Within LDA, CdIn$_2$GeSbAs$_3$ [Cm, monoclinic] is found to have a cell volume per atom of 27.4 Å^3/atom.
Within PBEsol, Na2AgTlBr2Cl4 [P1] is found to have a Voigt–Reuss–Hill shear modulus of 7.31 GPa, a VRH-averaged elastic modulus E of 20.20 GPa, a max. Γ phonon freq. (computed cell) of 209.7 1/cm, a mixing energy relative to Na$_2$AgTlCl$_6$ and Na$_2$AgTlBr$_6$ in the R3 structure of 2.251 meV atom⁻¹, a Hill-averaged Poisson ratio of 0.382 and a speed of sound (longitudinal, polycrystalline) of 3.020 km/s.
NaAgTiF$_6$ [P312, trigonal] was studied in r2SCAN, where its formation enthalpy equals -2.99 eV atom⁻¹.
CoNiAl$_2$ [Pmc2$_1$, orthorhombic] was studied in HSE06 (remark: doubtful: it relaxed to a cell whose proportions differ from the given one's by over 8%), where its formation enthalpy equals -0.36 eV atom⁻¹.
Within MS1, ordered PtGa$_{0.25}$Al$_{0.75}$ [P4/mmm, tetragonal] is found to have a formation enthalpy of -0.92 eV atom⁻¹.
Within HSE06, Ag$_3$BiSe$_4$ [C2/m, monoclinic] is found to have a min. optical phonon freq. at Γ (imag. as negative) of -78.35 1/cm.
Within LDA, Ca$_2$AuPd [P4/mmm, tetragonal] is found to have a cell volume per atom of 20.8 Å^3/atom.
Within PET-OMAD-S+D3(BJ) (machine-learned potential), InTe (indium monotelluride) [P$\bar{6}$m2, hexagonal] is found to have a formation enthalpy of -0.21 eV atom⁻¹. In experiments on InTe (I4/mcm), the formation enthalpy is -71.2 kJ/mol (298.15 K, direct synthesis in a calorimetric bomb).
Co2GaGe [Fm-3m] (+1.5% biaxial strain in the (001) plane) was studied in r2SCAN, where its electronic density of states near the Fermi level (within about 0.2 eV) equals 0.325 states/eV per atom, its average v$_F$ equals 6.135 10⁵ m/s, its spin polarization near the Fermi level equals 19.34 %, its highest spin moment of any atom equals 0.837 μB, its energy difference ΔE with respect to the unstrained lattice equals 4.387 meV atom⁻¹ and its ⟨σ$_∥$⟩ (tension positive) equals 3.879 GPa.
InGaSeTe [P3m1, trigonal] ((0001) biaxial strain, ε = -1.5%) was studied in r2SCAN+D3(BJ), where its strain perpendicular to the (0001) plane equals 0.856 %.
Within SCAN, β-molybdenum digermanide [I4/mmm, tetragonal] is found to have a cell volume per atom of 14.8 Å^3/atom. As measured, MoGe2 (Pnma) has a volume of 15.65 Å³/atom (diffraction).
CaB$_2$HfO$_6$ [R$\bar{3}$c, rhombohedral] (-3.6% (0001) biaxial strain, out-of-plane dimension fixed) was studied in r2SCAN+SOC, where its energy difference ΔE with respect to the unstrained lattice equals 33.88 meV atom⁻¹ and its ⟨σ$_∥$⟩ (tension positive) equals -14.45 GPa.